rhombohedral Ti4PbC3Ge2 (space group R3m), at a pressure of 6 GPa; rev-vdW-DF2; volume 16.2 Å³/atom
monoclinic ordered Al0.5In1.5NAs (space group Pm); PET-OMAD-S (machine-learned potential); volume 18.9 Å³/atom
Sr2CrN3 (space group P-1); DFT-r2SCAN; volume 15.7 Å³/atom [experimental value: volume = 15.60 Å³/atom (173 K, diffraction)]
trigonal sulfur (S) (space group P3121); DFT-PBEsol; volume 24.8 Å³/atom [experimental value: S (Fddd): volume = 25.52 Å³/atom (diffraction)]
monoclinic Al5GaP3Sb3 (space group Cm), under uniaxial strain of -2% in the [010] direction; DFT (LDA); volume 23.9 Å³/atom
monoclinic ordered SnPtS3.5Se0.5 (space group Cm); SevenNet-l3i5+D3(BJ) (machine-learned potential); volume 20.5 Å³/atom
MgCd2ZnTe4 (space group Cm); MACE-MPA-0+D3(BJ) (machine-learned potential); volume 32.9 Å³/atom
trechmannite (AgAsS2), (0001) biaxial strain, ε = -1%; PET-MAD-S 1.6 (machine-learned potential); volume 22.3 Å³/atom [experimental value: unstrained AgAsS2 (R-3): volume = 21.44 Å³/atom (diffraction)]
AgNbO3 (space group R3c); PET-OMat-S+D3(BJ) (machine-learned potential); volume 12.5 Å³/atom [experimental value: AgNbO3 (Pbcm): volume = 12.15 Å³/atom (292 K, diffraction)]
orthorhombic TiAl2SrO6 (space group Imm2), (010) biaxial strain, ε = -3%; MACE-MPA-0 (machine-learned potential); volume 10.1 Å³/atom
monoclinic ordered IrPdGe0.5Si1.5 (space group Pm); PET-OMat-S (machine-learned potential); volume 15.3 Å³/atom
orthorhombic ordered In0.5Ga0.5Te (space group I222), at a pressure of 1 GPa; MACE-MPA-0 (machine-learned potential); volume 30.0 Å³/atom
MoSi3C4 (space group P3m1); DFT-PBEsol; volume 10.9 Å³/atom
B2 NiAl (space group Pm-3m); DFT-PBE; volume 12.1 Å³/atom [experimental value: volume = 11.96 Å³/atom (diffraction)]
Ge2ZrSiO6 (space group Pmm2); DFT-PBEsol; volume 12.1 Å³/atom
tetragonal Cu7Co2Fe3 (space group P-4m2), at a pressure of 4 GPa; EAM (force field); volume 11.4 Å³/atom